hexagonal PbCaO2 (P-6m2, hexagonal) was studied in PBEsol (remark: without LO-TO splitting), where its top optical phonon equals 461 cm⁻¹.

Ta2Al3C4 (P63/mmc) was studied in MACE-MPA-0 (machine-learned potential) (remark: without LO-TO splitting), where its top optical phonon equals 837 cm⁻¹.

Within r2SCAN+D3(BJ), LaInTe3 (P3m1) (remark: without LO-TO splitting) is found to have a top optical phonon of 190 cm⁻¹.

trigonal MgGeZn2O4 (P3m1, trigonal) was studied in PBE (remark: without LO-TO splitting), where its top optical phonon equals 538 cm⁻¹.

cubic KNbH3 (Pm-3m, cubic) was studied in PET-OMAD-S (machine-learned potential) (remark: without LO-TO splitting), where its top optical phonon equals 1358 cm⁻¹.

Within PBEsol, trigonal BaSr2Zr3O9 (P-3m1, trigonal) (remark: without LO-TO splitting) is found to have a top optical phonon of 814 cm⁻¹.

Within PBEsol, rhombohedral MgZnO2 (R-3m, rhombohedral) (remark: without LO-TO splitting) is found to have a top optical phonon of 535 cm⁻¹.

Within r2SCAN, HfZrTi2N4 (Pmmm) (+1.6% biaxial strain in the (010) plane) (remark: without LO-TO splitting) is found to have a top optical phonon of 589 cm⁻¹.

Within MACE-MPA-0 (machine-learned potential), orthorhombic SrZnOTe (Cmcm, orthorhombic) (remark: without LO-TO splitting) is found to have a top optical phonon of 590 cm⁻¹.

Within PBEsol, α-BeSO4 (-3% uniaxial strain parallel to [110]) (remark: without LO-TO splitting) is found to have a top optical phonon of 1096 cm⁻¹.

orthorhombic Ta3CP2 (Amm2, orthorhombic) was studied in MACE-MPA-0 (machine-learned potential) (remark: doubtful: it relaxed to a cell whose proportions differ from the given one's by over 8%; without LO-TO splitting), where its top optical phonon equals 482 cm⁻¹.

Within PBE, rhombohedral Al2AsSb (R3m, rhombohedral) (sheared by +6.75% between the [1-100] and [0001] axes) (remark: without LO-TO splitting) is found to have a top optical phonon of 345 cm⁻¹.

Within CHGNet 0.3.0 (machine-learned potential), trigonal MgZn2O3 (P3m1, trigonal) ((0001) biaxial strain, ε_∥ = -3%, ε_⊥ = 0) (remark: without LO-TO splitting) is found to have a top optical phonon of 600 cm⁻¹.

Al2NP (P3m1) was studied in PBE (remark: without LO-TO splitting), where its top optical phonon equals 629 cm⁻¹.

B2 MgAg (Pm-3m) (-1.5% biaxial strain in the (001) plane) was studied in PBE (remark: without LO-TO splitting), where its top optical phonon equals 203 cm⁻¹.

Ti2SnO6 (C222) was studied in MACE-MPA-0 (machine-learned potential) (remark: without LO-TO splitting), where its top optical phonon equals 869 cm⁻¹.

tetragonal Cs2SnGeBr6 (P4/mmm, tetragonal) was studied in PET-MAD-S 1.6 (machine-learned potential) (remark: without LO-TO splitting), where its top optical phonon equals 157 cm⁻¹.

hexagonal In2SeS (P-6m2, hexagonal) was studied in PBE+D3(BJ) (remark: without LO-TO splitting), where its top optical phonon equals 273 cm⁻¹.

Within PBE, scheelite-type KTcO4 (I41/a) (at 3 GPa) (remark: without LO-TO splitting) is found to have a top optical phonon of 927 cm⁻¹.

hexagonal close-packed Ru was studied in GFN1-xTB (tight binding) (remark: without LO-TO splitting), where its top optical phonon equals 197 cm⁻¹.

Within MACE-MPA-0 (machine-learned potential), monoclinic CsH2SbO4 (P2_1, monoclinic) (remark: without LO-TO splitting) is found to have a top optical phonon of 2522 cm⁻¹.

In the lab, unstrained CuInO2 (3-layer polytype, R-3m) shows a highest zone-centre phonon of 678 cm⁻¹ (powder, Raman). Within PBEsol, 2H-CuInO2 (biaxially strained by -2% in the (0001) plane) (remark: without LO-TO splitting) is found to have a top optical phonon of 718 cm⁻¹.

trigonal AuCuSn2 (P-3m1, trigonal) (-3.6% uniaxial strain parallel to [0001]) was studied in PET-OMAD-S (machine-learned potential) (remark: without LO-TO splitting), where its top optical phonon equals 255 cm⁻¹.

Within GFN1-xTB (tight binding), rhombohedral AgCuCl2 (R3m, rhombohedral) (under 3 GPa pressure) (remark: without LO-TO splitting) is found to have a top optical phonon of 284 cm⁻¹.